Computed values

When MnCoTe2S2 in Pm, no. 6 (+3.6% biaxial strain in the (001) plane) is calculated with DFT (PBE) (remark: doubtful), the computed band gap is 0.0 eV.
We ran DFT (PBEsol) on Ta6Co7 in R-3m and found that its volume is 13 Å³/atom.
We ran DFT (PBE) on ZrNi4Ag in F-43m and found that its computed band gap is 0.0 eV.
We ran DFT-LDA on BaSb2 in C2/m, no. 12 (remark: doubtful: it includes the strain energy of another functional's geometry) and found that its energy relative to the P21/m structure is 72.81 meV/atom.
When RuCoPtIr in P4mm, no. 99 is calculated with WC, the magnetic moment is 0.4 μB/atom.
When TaNbRu6 in P4/mmm (+0.75% biaxial strain in the (100) plane) is calculated with DFT (PBEsol), the volume is 14 Å³/atom.
We ran PET-OMAD-S (machine-learned potential) on V2MoS6 in P42/mnm, no. 136 (at 10 GPa) and found that its volume is 16 Å³/atom.
We ran GFN1-xTB (tight binding) on an ultrathin sheet of zirconium(IV) sulfide (+3% biaxial strain in its plane) and found that its lowest optical phonon at the zone centre (negative if imaginary) is 76.81 cm⁻¹.
We ran DFT (PBE) on AgMnSi in F-43m and found that its magnetic moment is 1.3 μB/atom.
When Ga4PAs3 in I-42m (-1.5% biaxial strain in the (001) plane) is calculated with HSE06@PBE, the computed band gap is 1.3 eV. In experiments on Ga4PAs3 (alloy, F-43m), the band gap is 1.72 eV (film, photoluminescence).
We ran DFT (r2SCAN) on Si2GeO6 in C2, no. 5 (+2.4% biaxial strain in the (001) plane) and found that its longest distance from Ge to its first shell of neighbours is 1.738 Å and its strain normal to the (001) plane is -0.867 %.
When Ni8In2Se in P4/mmm, no. 123 is calculated with DFT-LDA, the volume is 12 Å³/atom.
When Pb2RuZrO6 in I4/m is calculated with DFT (r2SCAN), the magnetic moment is 0.2 μB/atom.
We ran DFT (PBE) on BaPbZrSnO6 in Pmm2 and found that its formation energy is -2.5 eV/atom.
When NbWGeSi3 in Cm is calculated with MACE-MPA-0 (machine-learned potential), the volume is 14 Å³/atom.
We ran PET-OMat-S (machine-learned potential) on CoNiCu in P3m1, no. 156 and found that its volume is 11 Å³/atom.